DFT results

ordered Zn0.5Hg0.5S0.5Se0.5 (No. 156), at a pressure of 1.5 GPa
functional: PET-OMAD-S (machine-learned potential)
mean atomic volume: 23.2 Å³ per atom

B2SiV5 (No. 140), under uniaxial strain of +3% in the [110] direction
functional: MACE-MPA-0 (machine-learned potential)
mean atomic volume: 11.5 Å³ per atom
experiment: unstrained B2SiV5 (I4/mcm): volume = 11.38 Å³/atom (diffraction)

ThFe2H2 (P6/mmm)
functional: PET-OMat-S (machine-learned potential)
mean atomic volume: 11.6 Å³ per atom

cubic BaF2 (Fm-3m)
functional: PBE
mean atomic volume: 20.7 Å³ per atom
experiment: volume = 19.86 Å³/atom (diffraction)

scandium yttrium aluminum oxide ScYAl2O6 (No. 121)
functional: LDA
mean atomic volume: 9.4 Å³ per atom

Sc4Os2InAl (Pmmm)
functional: PW91
mean atomic volume: 18.9 Å³ per atom

Ag-Pd-Al compound Ag2PdAl (No. 216)
functional: PBEsol
mean atomic volume: 15.5 Å³ per atom

barium tin hafnium oxide BaSnHf2O6 (No. 25), -0.8% (001) biaxial strain
functional: MACE-MPA-0 (machine-learned potential)
mean atomic volume: 14.7 Å³ per atom

tantalum tungsten molybdenum sulfide TaW2MoS8 (No. 25), under uniaxial strain of -2% in the [100] direction
functional: GFN1-xTB (tight binding)
mean atomic volume: 16.7 Å³ per atom

ordered W0.5Mo0.5Pt (No. 6), under uniaxial strain of +1.5% in the [001] direction
functional: PET-MAD-S 1.6 (machine-learned potential)
mean atomic volume: 15.4 Å³ per atom

ordered Sn0.25Ge0.25Si0.5O2 (No. 5)
functional: PBE
mean atomic volume: 16.2 Å³ per atom

zinc-blende aluminum phosphide (No. 216)
functional: PBE
mean atomic volume: 20.9 Å³ per atom

AlB7N8 (No. 44)
functional: GFN1-xTB (tight binding)
remark: doubtful: it relaxed to a cell whose proportions differ from the given one's by over 8%
mean atomic volume: 10.8 Å³ per atom

Al2Ga2N3Sb (No. 6), -1.5% (001) biaxial strain
functional: PET-MAD-S 1.6 (machine-learned potential)
mean atomic volume: 14.4 Å³ per atom

WMo3S4Se4 (P3m1)
functional: GFN1-xTB (tight binding)
remark: doubtful: it relaxed to a cell whose proportions differ from the given one's by over 8%
mean atomic volume: 18.5 Å³ per atom

In2GaP3 (P3m1)
functional: MACE-MPA-0 (machine-learned potential)
mean atomic volume: 24.8 Å³ per atom

nickel ditelluride (No. 205)
functional: LDA
mean atomic volume: 20.9 Å³ per atom
experiment: NiTe2 (P-3m1): volume = 22.94 Å³/atom (diffraction)

ordered In0.5Ga0.5Se (No. 140), under uniaxial strain of +2.4% in the [100] direction
functional: LDA
mean atomic volume: 23.8 Å³ per atom

zinc-blende CdTe (F-43m)
functional: PBE+D3(BJ)
mean atomic volume: 34.6 Å³ per atom
experiment: volume = 34.01 Å³/atom (diffraction)

BiSbTe3 (No. 160)
functional: PBE+D3(BJ)
mean atomic volume: 32.6 Å³ per atom

iron cobalt nickel boride FeCo2NiB4 (No. 38), under uniaxial strain of +2.4% in the [001] direction
functional: r2SCAN
mean atomic volume: 7.8 Å³ per atom

ordered HgSe0.75S0.25 (No. 215)
functional: rev-vdW-DF2
mean atomic volume: 29.7 Å³ per atom

HfTiVN3 (P3m1)
functional: r2SCAN
mean atomic volume: 10.0 Å³ per atom

ordered Ga0.5In0.5P0.5Sb0.5 (No. 12)
functional: PET-OMat-S (machine-learned potential)
mean atomic volume: 22.5 Å³ per atom